Simulation summary

Compound & Space group & Functional & Bulk modulus K [GPa] & lab value \\
\hline
monoclinic CdBeMgSe$_{3}$ & Cc & SevenNet-l3i5 (machine-learned potential) & 53 & - \\
orthorhombic AgW$_{3}$ & Immm & PET-OMat-S (machine-learned potential) & 231 & - \\
Mg2Sc3Cu & P4/mmm & DFT-PBEsol & 58 & - \\
trigonal Ag$_{3}$Pd$_{2}$Pt & P$\bar{3}$m1 & SOGGA & 177 & - \\
tetragonal ZnSr$_{2}$Ba$_{2}$ & I4/mmm & DFT-PBEsol & 15 & - \\
hexagonal NiScMg & P$\bar{6}$2m & MACE-MPA-0 (machine-learned potential) & 76 & - \\
La2AuGe & Fm-3m & PET-OMat-S (machine-learned potential) & 60 & - \\
Ca3Pd2Sn3 & C2/m & DFT (r2SCAN) & 51 & - \\
trigonal SnIn$_{6}$Ba$_{2}$ & P$\bar{3}$m1 & PET-OMat-S (machine-learned potential) & 32 & - \\
WRh3 & Pm-3m & DFT-PBEsol & 319 & - \\
tetragonal AuNiBaP & P4/nmm & DFT-PBEsol & 74 & - \\
AgZnPS4 & I-4 & SevenNet-l3i5 (machine-learned potential) & 36 & - \\
monoclinic As$_{2}$Te$_{3}$ & C2/m & r2SCAN+D3(BJ) & 35 & As2Te3 (R-3m): bulk modulus 37 GPa (295 K, synchrotron powder XRD in a diamond anvil cell) \\
tetragonal BiAgPd$_{4}$Ni$_{2}$ & P4/mmm & PET-OMat-S (machine-learned potential) & 139 & - \\
tetragonal PdRb$_{2}$H$_{4}$ & I4/mmm & DFT-PBEsol & 14 & - \\
hexagonal V$_{3}$Nb$_{3}$GeSi$_{2}$ & P$\bar{6}$2m & SevenNet-l3i5 (machine-learned potential) & 179 & - \\
orthorhombic In$_{4}$AuIrSr$_{2}$ & Amm2 & PET-OMat-S (machine-learned potential) & 50 & - \\
hexagonal Ir$_{3}$Ca$_{5}$S$_{12}$ & P$\bar{6}$2m & DFT-PBEsol & 64 & - \\
BaAuSbSe3 & P21/m & DFT-PBEsol & 44 & - \\
trigonal Ga$_{2}$Au$_{2}$MgSr & P$\bar{3}$m1 & DFT-PBEsol & 70 & - \\
tetragonal VY$_{2}$AsO$_{8}$ & I$\bar{4}$m2 & DFT (LDA) & 153 & - \\
BaCaAuO2Cl & P2/m & SevenNet-0 (machine-learned potential) & 51 & - \\
monoclinic Al$_{2}$Ga$_{2}$Ag$_{3}$CuTe$_{8}$ & C2 & PET-OMAD-S (machine-learned potential) & 49 & - \\
orthorhombic WNb$_{2}$Si$_{6}$ & C222 & HSEsol & 217 & - \\
K2Na2SeTe & P4mm & DFT (r2SCAN) & 20 & - \\
ZnCd4Se4S & I-4 & Stillinger-Weber (force field) & 57 & - \\
cubic Ba$_{2}$P & Fd$\bar{3}$m & PET-OMAD-S (machine-learned potential) & 29 & - \\
monoclinic GaAuAg$_{2}$F$_{6}$ & C2/m & DFT-PBEsol & 56 & - \\
Ag2Cu3Al & P2/m & DFT-PBEsol & 137 & - \\
rhombohedral ordered Cd$_{0.6}$Hg$_{0.4}$Se$_{0.2}$Te$_{0.8}$ & R3m & DFT-PBEsol & 43 & - \\
monoclinic IrMgP & P2$_{1}$/c & DFT-PBEsol & 123 & - \\
orthorhombic Bi$_{2}$PtCs$_{2}$ & Cmcm & PET-OMat-S (machine-learned potential) & 14 & - \\